Computed values

Formula  Symmetry  Case  experiment  Theory  Remark  Result
a-SiO2 with a surface OH coverage of 4.1 per nm²  -  Hf(NO3)4 adsorbed on a full inhibitor layer of (dimethylamino)trimethylsilane (bound by SiMe3(NMe2) + H* → SiC3H9* + C2H7N; 2.8 per nm²), cell footprint 1.45 nm²  -  HSE06-D3(BJ)//r2SCAN+rVV10  not checked against measurements; one patch of a glass that a learned potential made; the slab has a lower form  molecular adsorption energy (negative if bound) -0.65 eV
cyclo[CCCHCHCCCHCH]* ⟶ CHCHCCCHCHCC* on IrAl(110) with mixed Al/Ir termination  -  -  -  harmonic transition-state theory on rev-vdW-DF2  this method missed its lab check on barriers  log10 of the forward rate constant in s⁻¹ (200 °C) -6.1; log10 of the forward rate constant in s⁻¹ (300 °C) -2.6; log10 of the forward rate constant in s⁻¹ (400 °C) -0.1; log10 of the backward rate constant in s⁻¹ (300 °C) -2.3
tetragonal P42/nmc Hf0.5Zr0.5O2 with Sr substituting 6.25% of the cation sites and charge-compensating vacancies on 3.12% of the O sites  -  in-plane lattice fixed to the polar phase's (001) plane at 0% biaxial strain, most stable orientation of this phase, one Hf15Zr15Sr2O62 special quasirandom structure  -  LDA  not checked against measurements; the tetragonal cell is distorted, and is tetragonal only on average  mean optical permittivity 5.21
t-HfO2 (100) slab in vacuum (P42/nmc, 8 cation layers)  -  hkl relative to a 3.6 Å × 3.6 Å × 5.2 Å cell, unpassivated  -  r2SCAN+rVV10  not checked against measurements; the film left that phase as it relaxed, and what it became depends on the search  effective coordination number in cation layer 1 (counted from the surface, mean of both faces) 5.6; effective coordination number in cation layer 2 (counted from the surface, mean of both faces) 6.6; effective coordination number in cation layer 3 (counted from the surface, mean of both faces) 6.3; effective coordination number in cation layer 4 (counted from the surface, mean of both faces) 6.4
cubic tricobalt tetroxide  -  -  -  r2SCAN+rVV10//rev-vdW-DF2  not checked against measurements; open d shells are described poorly without a U  harmonic free energy of formation at 200 °C (from solid Co and O2 gas at 1 bar) -1.149 eV/atom; harmonic free energy of formation at 300 °C (from solid Co and O2 gas at 1 bar) -1.092 eV/atom; harmonic free energy of formation at 400 °C (from solid Co and O2 gas at 1 bar) -1.036 eV/atom
Y-Ir-Sn compound YIrSn  Pnma, No. 62  short axis b, intermediate axis a, long axis c  a = 6.936, b = 4.516, c = 7.968 Å (Guinier powder X-ray diffraction, on the paper's own axes)  r²SCAN  -  lattice constant a 6.998 Å; lattice constant b 4.551 Å; lattice constant c 7.990 Å
IGZO  P2/m, No. 10  In vacancy, ordered-cation model, ground-state structure for each q  -  HSE  not checked against measurements  transition level above valence band (-2/-3) 1.50 eV
the gas-phase dissociation Zr(MeCp)2(OMe)⁺ → Zr(MeCp)(OMe) + MeCp⁺  -  -  -  ωB97M-V//ωB97X-D3(BJ)  not checked against measurements; a ground state's spin is unsure  dissociation energy at 0 K 7.09 eV
acetic acid-assisted cleavage of the Si-Si bond in the Si model cluster SiH2(SiH3)-SiH3 by HF in water  -  associative mechanism, 3 additional explicit waters, preformed etchant complex at 1 mol/L  -  r2SCAN-D4/SMD//B3LYP-D4  this method missed its lab check; in ωB97M-V/SMD it lies below a neighboring minimum, so is no barrier from that side  Gibbs energy of the first transition state relative to the separated reactants (Si-F forms and 3 H transfers, 25 °C) 75.2 kJ/mol
Ru(CO)3 + H⁺ dissociation channel of isolated RuH(CO)3⁺  -  -  -  ωB97M-V//ωB97X-D3(BJ)  not checked against measurements  dissociation energy at 0 K 9.03 eV
amorphous indium gallium oxide with an atomic In:Ga ratio of 2:1  -  O atom (bonded to 2 In and 1 Ga; 3.06 Å from the defect) at an O vacancy (charge +2; the missing O was bonded to 2 In and 2 Ga; nearest metals Ga at 2.2 Å, In at 2.6 Å, In at 2.7 Å, Ga at 2.7 Å and Ga at 3.4 Å)  -  HSE06 on r2SCAN geometries  such values missed their lab check; a learned potential made the glass  quadrupole coupling C_Q of ¹⁷O 4.71 MHz
gas-phase dissociative ionization e⁻ + GeMe3F → GeMe2F⁺ + CH3 + 2 e⁻  -  -  -  r2SCAN-D4//ωB97X-D3(BJ)  not checked against measurements  thermochemical threshold energy at 0 K 10.30 eV